Simulation summary

- SiSn (F-43m): WC G_Hill 38.26 GPa, Young's modulus (Voigt–Reuss–Hill average) 95.21 GPa, elastic constant C11 98.65 GPa, elastic constant C12 43.76 GPa, elastic constant C44 47.79 GPa, ν_VRH 0.244
- ScFeSiSe (C2/m), 2 + 2 superlattice: SevenNet-l3i5 (machine-learned potential) volume 16.5 Å^3/atom
- NaCuMnTe2 (P3m1): vdW-DF-C09 maximum local spin moment 4.387 μ_B
- In2AsP (P4/mmm), 1 + 1 superlattice: DFT (LDA) enthalpy of formation -0.05 eV/atom
- BaSrPb4 (P2/m), 1 + 1 superlattice: DFT (r2SCAN) G_Hill 16.97 GPa, Young's modulus (Voigt–Reuss–Hill average) 43.52 GPa, ν_VRH 0.282, polycrystalline P-wave velocity 2.647 km s⁻¹, polycrystalline shear wave velocity 1.458 km s⁻¹, Debye temperature (elastic) 145.8 K
- NbVRu₄Zn₂ (P4/mmm, #123), m/n superlattice, m = 2, n = 2: DFT (PBEsol) mean density of states in a window of roughly ±0.4 eV centred on E_F 0.656 states/eV per atom
- YbPtSb (F4̄3m, #216): hybrid DFT (HSE06) enthalpy of formation -0.95 eV/atom
- HfZrTi₂Ir₂ (Imm2, #44), m/n superlattice, m = 1, n = 1: PET-OMat-S (machine-learned potential) Debye temperature (elastic) 322.4 K
- LaCoPt (Imma, #74): DFT (r2SCAN) mean density of states in a window of roughly ±0.4 eV centred on E_F 0.723 states/eV per atom, spin polarization around the Fermi energy -24.98 %, maximum local spin moment 1.532 μ_B
- CdBr₂, atomically thin sheet: r2SCAN+D3(BJ) length of lattice vector a 3.987 Å, mean nearest-neighbour (NN) spacing 2.790 Å, thickness d from the bottommost to the topmost atom 3.153 Å
- Te₂As₂S, atomically thin sheet, bilayer, parallel stacking, Te over S: DFT (LDA) conduction band minimum below the vacuum level 4.36 eV
- MoWCr10 (Pmmm), 1 + 1 superlattice: DFT (r2SCAN) average distance from W to its 8 nearest neighbors 2.536 Å
- PbSeS (P2/m, #10), m/n superlattice, m = 1, n = 1: DFT (LDA) median photon energy of the optical transitions 2.595 eV
- B1 CaO: DFT (r2SCAN) crystal density 3.379 g/cm3, mean nearest-neighbour (NN) spacing 2.397 Å, length of lattice vector a 4.795 Å, average distance from Ca to its 6 nearest neighbors 2.397 Å; vs experiment: density 3.32 g/cm³ (lime, cubic), a = 4.815 Å (298 K, diffraction)
- UAsS (P4/nmm): DFT (PBEsol) volume 19.1 Å^3/atom; vs experiment: volume 20.41 Å³/atom (diffraction)
- CaMgSbI, atomically thin sheet: rVV10 valence band maximum below the vacuum level 5.24 eV
- Cu₃Ni₃Li₂ (R3̄m, #166), m/n superlattice, m = 2, n = 2: DFT (r2SCAN) magnetization M 0.17 μB per atom
- HfTiInGa (P4mm, #99): r2SCAN+SOC volume 18.4 Å^3/atom
- TiZnMg₂ (P4/mmm, #123): TASK calculated E_g 0.00 eV
- TiW₂N (P4/nmm, #129): TM (remark: doubtful: it includes the strain energy of another functional's geometry) enthalpy of formation -0.76 eV/atom
- Hf2Nb2C2SeS (P-6m2), 1 + 1 superlattice: DFT (r2SCAN) mean density of states in a window of roughly ±0.4 eV centred on E_F 0.352 states/eV per atom
- ZrNbMo₂Ge₂ (Pmn2₁, #31): hybrid DFT (HSE06) enthalpy of formation -0.52 eV/atom
- Co₃Pt (P4/mmm, #123): EAM (force field) G_Hill 54.88 GPa, Young's modulus (Voigt–Reuss–Hill average) 150.0 GPa, elastic constant C11 283.4 GPa, elastic constant C12 130.0 GPa, elastic constant C13 172.8 GPa, elastic constant C33 189.7 GPa
- Sr₂MgGa₇ (P4̄m2, #115): DFT (r2SCAN) volume 21.4 Å^3/atom
- ScSe (P6₃/mmc, #194): DFT (PBEsol) volume 19.6 Å^3/atom; vs experiment: ScSe (Fm-3m): volume 20.09 Å³/atom (diffraction)
- LiNbO3-type MgTiO3 (R3c): MS-B86bl harmonic average of the effective mass of holes over crystal directions 1.933 m0
- Cs₂MoBr₆ (P3̄m1, #164): SCAN (remark: doubtful: it includes the strain energy of another functional's geometry) enthalpy of formation -1.47 eV/atom
- Ta₄ReWMn₂ (Pmm2, #25): DFT (PBEsol) calculated E_g 0.00 eV
- Ag₂SnAsSe₄ (P1, #1): PET-OMAD-S (machine-learned potential) bulk elastic modulus 45 GPa
- HfBiTe, atomically thin sheet, bilayer, parallel stacking, Te over Hf: r2SCAN+D3(BJ) length of lattice vector a 3.744 Å, mean nearest-neighbour (NN) spacing 2.906 Å, thickness d from the bottommost to the topmost atom 11.53 Å, distance between the centres of the two layers 7.525 Å
- Hf2Fe3As2 (R3m): MACE-MPA-0+D3(BJ) (machine-learned potential) enthalpy of formation -0.44 eV/atom
- CsCl-type HfRu: DFT (PBEsol) mean density of states in a window of roughly ±0.4 eV centred on E_F 0.275 states/eV per atom